Calculated properties

monoclinic NbZrNO3 in P21 by HSE06 → calculated band gap 3.77 eV
tetragonal PtPdCaGe2 in I-4m2, (100) surface plane, d_slab = 8.6 Å by HSE06 → calculated band gap 0.00 eV
tetragonal Cu7Ag2 in I4/mmm, (101) surface plane, d_slab = 10.9 Å by HSE06 → calculated band gap 0.00 eV
orthorhombic VTiO4 in Pmma, (100) surface plane, d_slab = 7.6 Å by HSE06 → calculated band gap 0.00 eV
cubic cesium hexabromohafnate, (111) surface plane, d_slab = 6.2 Å by HSE06 → calculated band gap 4.68 eV
tetragonal Au2YbSi2 in I4/mmm, (100) surface plane, d_slab = 6.4 Å by HSE03 → calculated band gap 0.00 eV
hexagonal Al2AgPtTi2 in P-6m2, (11-20) surface plane, d_slab = 6.6 Å by HSE03 → calculated band gap 0.00 eV
NbSn2 in I4/mcm, (101) surface, 8.6 Å film by HSEsol → calculated band gap 0.00 eV [experiment: bulk NbSn2 (Fddd): band gap = 0 eV (a metal, no gap)]
Rb2ScSbTe4 in P2/m by mBEEF → calculated band gap 1.31 eV
tetragonal BiZrY in P4/nmm, (100) surface plane, d_slab = 8.6 Å by PBEsol → calculated band gap 0.00 eV
Al2Ge2O7 in C2/c by HSE06@PBE → calculated band gap 5.60 eV
tetragonal CuTiHf in P4/nmm, (110) surface plane, d_slab = 10.8 Å by HSE06 → calculated band gap 0.00 eV
Ta3Mo in Fm-3m, (110) surface, 6.9 Å film by vdW-DF3-opt2 → calculated band gap 0.00 eV
orthorhombic Rh2CaB2 in Fddd, (010) surface plane, d_slab = 4.6 Å by r2SCAN → calculated band gap 0.00 eV
monoclinic Ga2InTe3 in C2/m, 2D form, 2-layer slab by LDA → calculated band gap 1.17 eV
tetragonal Rh3Nb2Mg in P4/mmm, (110) surface plane, d_slab = 8.2 Å by HSE06 → calculated band gap 0.00 eV